Computed values

When ThSi2 (space group No. 191) is calculated with vdW-DF2, the a-axis length is 4.246 Å and the c-axis length is 4.247 Å. In experiments on it, a = 4.136, c = 4.126 Å (X-ray diffraction).

We ran r2SCANh on rock-salt CsH (space group Fm-3m) and found that its a-axis length is 6.376 Å. Experiment gives it a = 6.38 Å (NaCl type (B1)).

When Ru2MnGe (space group No. 225) is calculated with PBE+D3, the a-axis length is 5.946 Å. In the lab, it shows a = 5.985 Å (powder).

When β-alumina (NaAl11O17) is calculated with HSE06, the a-axis length is 5.590 Å and the c-axis length is 22.569 Å. When NaAl11O17 (P63/mmc) is measured, a = 5.615, c = 22.584 Å (β-Al2O3 type).